Task: estimate the r²SCAN+rVV10 result for monoclinic SnWPt2S4Se4 in No. 12.
Answer: density 7.324 g/cm³, mean distance to the nearest neighbour 2.469 Å, lattice constant a 22.95 Å, lattice constant b 3.589 Å, lattice constant c 6.484 Å and β of the conventional cell 105.1 °

Task: estimate the DFT (r2SCAN) result for trigonal Rb2TiCl6 in No. 164.
Answer: calculated band gap 2.4 eV

Task: estimate the r²SCAN+D3(BJ)-ATM result for monoclinic Mg2Zn2STe3 in No. 8.
Answer: mean electronic relative permittivity 5.938 and long-wavelength refractive index (mean over directions) 2.437

Q: What does vdW-DF3-opt2 give for Mg4ZnO5 in I4/m (+1.5% biaxial strain in the (100) plane)?
A: The calculated smallest direct gap is 3.783 eV.

Task: estimate the DFT (PBEsol) result for BaCu3B2 in P6/mmm.
Answer: density of states within about 0.2 eV of the Fermi level 0.378 states/eV per atom, shear modulus (Hill average) 71.62 GPa, Young's modulus (Hill average) 181.7 GPa, elastic constant C11 218.2 GPa, elastic constant C12 74.66 GPa and elastic constant C13 88.36 GPa

Q: What does hybrid DFT (HSE06) give for tetragonal Pt3ZnGa2 in No. 123?
A: The formation energy is -0.7 eV per atom.

Task: estimate the hybrid DFT (HSE06) result for hexagonal ZnGa3 in No. 187 (at the lattice parameters of ZnAl3).
Answer: calculated band gap 0.0 eV

Task: estimate the r²SCAN+rVV10 result for orthorhombic RhGe2 in No. 58 (remark: doubtful: it includes the strain energy of another functional's geometry).
Answer: formation energy -0.3 eV per atom

Q: What does DFT (PBEsol) give for Mg3ZnSe2Te2 in R3m?
A: The hole mass (harmonic mean over directions) is 0.350 m_e, the shear modulus (Hill average) is 16.00 GPa, the Young's modulus (Hill average) is 42.87 GPa, the elastic constant C11 is 70.95 GPa and the elastic constant C12 is 33.58 GPa.

Task: estimate the HSE06+BSE result for MgSO4 in I-4 (+0.5% uniaxial strain along [001]).
Answer: binding energy of the lowest direct exciton 2.022 eV and refractive index at 589 nm with excitons 1.495
Experiment gives unstrained MgSO4 (phase not stated) a refractive index of 1.58 (powder, filler pigment).

Q: What does hybrid DFT (HSE06) give for monoclinic PbCd2ZnSe4 in No. 6 ((001) plane strained biaxially by +2.4%)?
A: The calculated band gap is 1.0 eV.

Task: estimate the DFT (PBEsol) result for Zr2N in P-3m1.
Answer: lowest optical phonon at the zone centre (negative if imaginary) 145.0 cm⁻¹

Task: estimate the PET-OMAD-S (machine-learned potential) result for tetragonal HfTiZnIn in No. 99.
Answer: bulk modulus 108 GPa

Task: estimate the hybrid DFT (HSE06) result for orthorhombic Hf2CrN3 in No. 71.
Answer: density of states within about 0.2 eV of the Fermi level 0.171 states/eV per atom, spin polarisation near the Fermi level -11.83 % and largest spin moment on one atom 2.929 μB

Q: What does PET-OMAD-S+D3(BJ) (machine-learned potential) give for BeZn4S5 in I-4m2?
A: The formation energy is -0.9 eV per atom.

Task: estimate the MACE-MPA-0 (machine-learned potential) result for Sc2ZrZn3 in P4/mmm.
Answer: bulk modulus 73 GPa

Q: What does GW (G₀W₀@HSE06) give for monoclinic CdHgZn2S4 in No. 8 (uniaxially strained by +0.75% along [010])?
A: The calculated smallest direct gap is 2.360 eV.

Task: estimate the DFT (PBEsol) result for SrMgAgSn2 in I-4m2 (+3% uniaxial strain along [001]) (remark: without LO-TO splitting).
Answer: highest zone-center phonon 230 cm⁻¹

Task: estimate the DFT (r2SCAN) result for YPd2P2 in P4/mmm.
Answer: resistivity times mean free path, ρλ (along c) 7.180 10⁻¹⁶ Ω m²

Q: What does r²SCAN+SOC give for L12 ZrAl3 (at 12 GPa)?
A: The volume is 16 Å³ per atom.
When ZrAl3 (I4/mmm) at ambient pressure is measured, the volume is 17.26 Å³/atom (diffraction).

Q: What does DFT (r2SCAN) give for orthorhombic TiN in No. 63 (at the lattice parameters of MoN)?
A: The mean distance to the nearest neighbour is 2.172 Å and the mean distance from the Ti site to its 6 nearest neighbours is 2.174 Å.

Task: estimate the DFT (PBEsol) result for akimotoite (MgSiO3) in R-3 (+0.75% uniaxial strain along [1-100]) (remark: without LO-TO splitting).
Answer: highest zone-center phonon 772 cm⁻¹
As measured, unstrained MgSiO3 (R-3) has a highest zone-centre phonon of 802 cm⁻¹ (powder, 293 K, Raman spectroscopy).

Task: estimate the DFT (PBEsol) result for fluorite-type SrF2 (relaxed from the fluorite structure).
Answer: volume 16 Å³ per atom
Measurements on SrF2 (Fm-3m) find a volume of 15.54 Å³/atom (diffraction).

Task: estimate the DFT (r2SCAN) result for tetragonal CdP2 in No. 98.
Answer: bulk modulus 53 GPa